First-principles data

Mg6ZnO7 (C2/m), neutral Zn-on-Mg antisite (site 2 of 3), 42-atom cell; DFT-HSE06; calculated widest gap near the Fermi level 5.349 eV; calculated gap between filled and empty levels 5.349 eV
wurtzite HgS (P63mc), neutral Ar interstitial, 36-atom cell; PBE0; calculated widest gap near the Fermi level 1.440 eV; calculated gap between filled and empty levels 1.440 eV [experiment: undoped HgS (P3221): band gap 2.0 eV]
MgNa6O4 (P63mc, No. 186); PBE0@PBE; calculated widest gap near the Fermi level 4.312 eV; calculated gap between filled and empty levels 4.312 eV
ordered Cd0.5Zn0.5O (P3m1, No. 156), neutral point defect V_O (next to 1 Cd and 3 Zn), supercell of 36 atoms; HSE06@PBE; calculated widest gap near the Fermi level 1.171 eV; calculated gap between filled and empty levels 1.171 eV
ordered Ga0.25Al0.75N (P-42m, No. 111), -3% biaxial strain in the (001) plane; HSE06@PBE; calculated widest gap near the Fermi level 4.503 eV; calculated gap between filled and empty levels 4.503 eV [experiment: Ga0.25Al0.75N (alloy, wurtzite, P63mc): band gap 5.25 eV (film, 300 K, deep-UV photoluminescence)]
ordered Sn0.5Si0.5C (P3m1, No. 156); r2SCAN+rVV10; calculated widest gap near the Fermi level 1.296 eV; calculated gap between filled and empty levels 1.296 eV
MnNa6Te4 (P63mc, No. 186), point defect Sb_Te (7-fold site), x_Sb = 6.25%; WC; calculated widest gap near the Fermi level 1.065 eV; calculated gap between filled and empty levels 0.000 eV
KLi4NbO5 (P-1), neutral O vacancy (site 3 of 5), 44-atom cell; DFT-r2SCAN; calculated widest gap near the Fermi level 3.005 eV; calculated gap between filled and empty levels 1.381 eV
Al4GeO8 (C2/m, No. 12), neutral point defect V_Al (4-fold site), supercell of 26 atoms; DFT-PBEsol; calculated widest gap near the Fermi level 3.595 eV; calculated gap between filled and empty levels 0.000 eV
21R-silicon carbide, point defect Al_Si (site 6 of 7), x_Al = 4.76%; DFT-PBE; calculated widest gap near the Fermi level 1.527 eV; calculated gap between filled and empty levels 0.000 eV [experiment: undoped SiC (21R, R3m): band gap 2.86 eV (exciton energy gap, at 4.2 or 6 K)]
vacancy-ordered double perovskite Rb2SnBr6 (Fm-3m), K substituting for Rb, 1 in 8; DFT-HSE06 (remark: doubtful); calculated widest gap near the Fermi level 2.367 eV
B-tantalum pentoxide (C2/c, No. 15); DFT-PBE; calculated widest gap near the Fermi level 3.215 eV; calculated gap between filled and empty levels 3.215 eV [experiment: Ta2O5 (Amm2): band gap 4.0 eV (powder, diffuse reflectance)]
tetragonal strontium nickel molybdate, point defect Fe_Ni, substitution level 1/4; DFT-PBEsol; calculated widest gap near the Fermi level 0.240 eV; calculated gap between filled and empty levels 0.000 eV [experiment: Sr2NiMoO6 (I4/m): band gap 2.1 eV (nanostructure, optical absorption)]
CaMgO2 (R-3m, No. 166); PBEsol0; calculated widest gap near the Fermi level 6.739 eV; calculated gap between filled and empty levels 6.739 eV
theta-alumina, neutral point defect V_Al (4-fold site), supercell of 30 atoms; HSE06@PBE; calculated widest gap near the Fermi level 4.394 eV; calculated gap between filled and empty levels 0.701 eV; net spin moment of the cell 2.999 μB; largest spin moment on one atom 0.449 μB [experiment: undoped Al2O3 (θ, C2/m): band gap 7.4 eV]
ordered Hf0.25Ti0.75O2 (Cm, No. 8), point defect Nb_Ti (site 1 of 3), x_Nb = 16.7%; DFT-HSE06; calculated widest gap near the Fermi level 3.732 eV; calculated gap between filled and empty levels 0.000 eV
Hf2GeSiO8 (I-4, No. 82), neutral point defect V_O (next to 1 Si), supercell of 24 atoms; DFT-PBE; calculated widest gap near the Fermi level 2.571 eV; calculated gap between filled and empty levels 2.571 eV
YSeH (P-6m2, No. 187), neutral point defect Li_i, supercell of 24 atoms; DFT-PBE; calculated widest gap near the Fermi level 1.543 eV; calculated gap between filled and empty levels 0.000 eV
ordered WSe0.25Te1.75 (Cm, No. 8), point defect Sb_Te (site 4 of 7), x_Sb = 14.3%; DFT-PBE (remark: doubtful); calculated widest gap near the Fermi level 0.202 eV
GeBiSbTe4 (R3m, No. 160); DFT-r2SCAN; calculated widest gap near the Fermi level 0.378 eV; calculated gap between filled and empty levels 0.378 eV [experiment: GeBiSbTe4 (trigonal, R-3m): band gap 0.2 eV]
KAuS (Cmcm), neutral S vacancy, 24-atom cell; HSE06@PBE; calculated widest gap near the Fermi level 2.973 eV; calculated gap between filled and empty levels 2.973 eV
NbNa2SbO6 (R3, No. 146), neutral point defect Sb_Nb, supercell of 40 atoms; HSE06@PBE; calculated widest gap near the Fermi level 4.462 eV; calculated gap between filled and empty levels 4.462 eV
WMoS2Se2 (P-6m2); PBE0@PBE; calculated widest gap near the Fermi level 1.990 eV; calculated gap between filled and empty levels 1.990 eV [experiment: WMoS2Se2 (alloy, P63/mmc): optical gap 1.74 eV (nanostructure, UV-Vis absorbance)]
Al5Ga2As5Sb2 (R3m, No. 160); PBE+D3(BJ); calculated widest gap near the Fermi level 0.384 eV; calculated gap between filled and empty levels 0.384 eV
Y2CdP2Br2 (R3m), Se substituting for Br (3-fold site), 25% Se; DFT-PBE; calculated widest gap near the Fermi level 0.310 eV; calculated gap between filled and empty levels 0.000 eV
In2SrBaO5 (Cc, No. 9), point defect Y_Ba, substitution level 1/4; DFT-PBE; calculated widest gap near the Fermi level 1.135 eV; calculated gap between filled and empty levels 0.000 eV
α-silicon nitride (P31c, No. 159); SCAN; calculated widest gap near the Fermi level 5.216 eV; calculated gap between filled and empty levels 5.216 eV [experiment: optical gap 5.6 eV (powder, diffuse reflectance edge)]
SnSSe (P3m1), Bi substituting for Sn (next to 6 S), 1 in 8; rev-vdW-DF2 (remark: doubtful); calculated widest gap near the Fermi level 0.204 eV [experiment: SnSSe (alloy, P-3m1): band gap 1.59 eV (nanostructure, diffuse reflectance)]
InAl2N3 (Cm), Ge substituting for Al (site 4 of 4), 1 in 12; DFT-r2SCAN; calculated widest gap near the Fermi level 2.153 eV; calculated gap between filled and empty levels 0.000 eV
Al2Ga6PAs7 (P3m1, No. 156); PBE+D3(BJ); calculated widest gap near the Fermi level 0.743 eV; calculated gap between filled and empty levels 0.743 eV
BeCl2 (beryllium chloride) (C2/c, No. 15), point defect Br_Cl, substitution level 1/20; r2SCAN+D3(BJ); calculated widest gap near the Fermi level 6.796 eV; calculated gap between filled and empty levels 6.796 eV
ordered Sc0.625Al0.375N (P-6m2, No. 187), neutral point defect V_N (site 2 of 5), supercell of 48 atoms; DFT-r2SCAN (remark: doubtful: the moment doesn't fit the electron count, so bands are partly filled on this k-mesh); calculated widest gap near the Fermi level 1.038 eV; calculated gap between filled and empty levels 0.000 eV